Simulation summary

rock-salt SrTe (Fm-3m), -0.8% biaxial strain in the (001) plane by PBEsol -> volume 36 Å³/atom
Cd2SrSi2 (P-3m1, No. 164) by PBEsol -> volume 24 Å³/atom
rutile tin dioxide by PBE -> volume 12 Å³/atom [lab value: volume 11.92 Å³/atom (diffraction)]
Heusler Pd2LiSi by LDA -> volume 12 Å³/atom
zinc-blende gallium arsenide, +1.5% uniaxial strain along [001] by PET-OMAD-S+D3(BJ) (machine-learned potential) -> volume 22 Å³/atom [lab value: unstrained GaAs (F-43m): volume 22.59 Å³/atom (diffraction)]
W3Nb (P4/mmm, No. 123) by LDA -> volume 16 Å³/atom
potarite (HgPd) (P4/mmm, No. 123) by PBEsol -> volume 17 Å³/atom [lab value: volume 16.95 Å³/atom (diffraction)]
InB3N4 (P-43m), +0.75% biaxial strain in the (001) plane by PBE -> volume 8 Å³/atom
diamond cubic tin, +2% uniaxial strain along [111] by PBE -> volume 38 Å³/atom [lab value: unstrained Sn (Fd-3m): volume 34.19 Å³/atom (diffraction)]
zinc-blende GaP (F-43m), +0.8% biaxial strain in the (001) plane by PBE -> volume 21 Å³/atom [lab value: unstrained GaP (F-43m): volume 20.24 Å³/atom (diffraction)]
ScInN2 (P-4m2), -1% biaxial strain in the (001) plane by LDA -> volume 14 Å³/atom
Mg4Ba (I4/mmm, No. 139) by RPBE -> volume 33 Å³/atom